1. Mo$_2$ZrC in P6$_3$/mmc: DFT-LDA (remark: doubtful: it includes the strain energy of another functional's geometry) heat of formation -0.06 eV atom⁻¹
2. CsBaIrH6 in F-43m: DFT (PBEsol) (remark: doubtful) effective mass of electrons 1.23 m_e
3. Sc$_2$N in P6$_3$mc, under biaxial strain of +3.6% in the (11$\bar{2}$0) plane, other dimensions fixed: DFT-LDA density of states within about 0.2 eV of the Fermi energy 0.982 states/eV per atom, elastic strain energy 30.20 meV per atom, half-trace of the in-plane stress tensor (compression negative) 7.931 GPa
4. RuNb$_2$TiN$_4$ in Pmm2: r2SCAN meta-GGA volume 10.8 Å3/atom
5. WC-type tantalum nitride: SOGGA density of states within about 0.4 eV of the Fermi energy 0.061 states/eV per atom
6. PbZnAg$_2$S$_4$ in I$\bar{4}$: DFT (PBEsol) heat of formation -0.28 eV atom⁻¹
7. Ti$_2$ZrS$_3$H$_3$Br$_3$ in Cm: rVV10 calculated band-gap energy 1.08 eV
8. PtPdSr$_2$As$_2$ in Pc: r2SCAN meta-GGA volume 23.3 Å3/atom
9. La2Pt2Al in Immm: HSE06 hybrid DFT elastic Debye temperature θ$_D$ 214.8 K
10. PdV in Pmma: PET-OMAD-S (machine-learned potential) Hill shear modulus 84.22 GPa, E$_{VRH}$ 223.1 GPa, ν$_{VRH}$ 0.325, longitudinal wave speed c$_L$ in a polycrystal 5.817 km/s, transverse elastic wave velocity in the polycrystal 2.964 km/s, elastic Debye temperature θ$_D$ 413.9 K
11. Y6WO12 in R-3, +3% biaxial strain in the (11-20) plane: mBJ calculated band-gap energy 4.07 eV
12. MgCuAs in P63/mmc: vdW-DF3-opt1 heat of formation -0.29 eV atom⁻¹
13. CaLa2Mg in P4mm: r2SCAN meta-GGA heat of formation -0.02 eV atom⁻¹
14. HfZr2N in C2: MS-PBEl density of states within about 0.2 eV of the Fermi energy 0.515 states/eV per atom
15. AlPd$_2$LaMg in I$\bar{4}$m2: DFT (PBEsol) compression modulus 91 GPa
16. MnBaAs in P4/nmm, in the unit cell of BaMnP: DFT (PBEsol) density of states within about 0.2 eV of the Fermi energy 0.631 states/eV per atom, spin polarization around the Fermi energy -21.60 %, largest atomic spin magnetic moment 1.875 μB
17. Ca2LaTaO6 in R-3, at 20 GPa: r2SCAN meta-GGA calculated band-gap energy 4.21 eV
18. MoW$_2$Nb$_2$Ta in Cmmm: r2SCAN meta-GGA volume 16.7 Å3/atom
19. WHf$_2$N in Immm: SevenNet-l3i5 (machine-learned potential) heat of formation -0.66 eV atom⁻¹
20. CdZn$_3$Be$_2$Se$_2$Te$_4$ in C2, +1% uniaxial strain parallel to [100]: PET-OMat-S (machine-learned potential) volume 26.2 Å3/atom
21. Ga$_2$AgLiS$_4$ in I$\bar{4}$2m, +2.4% biaxial strain parallel to (001): HSE06 hybrid DFT lowest ω$_{opt}$(Γ) (< 0 if imaginary) 64.27 cm⁻¹
22. rhombohedral aluminum carbide, under +3.6% shear between [0001] and [11$\bar{2}$0]: PBEsol0 calculated band-gap energy 2.77 eV; vs measured: unstrained Al4C3 (R-3m): band gap 2.3 eV (single crystal, optical absorption)
23. Ga$_2$ZrLuLa in I$\bar{4}$m2, at a pressure of 4 GPa: AM05 volume 22.9 Å3/atom
24. ZrW2N3 in R32: DFT (PBEsol) heat of formation -0.85 eV atom⁻¹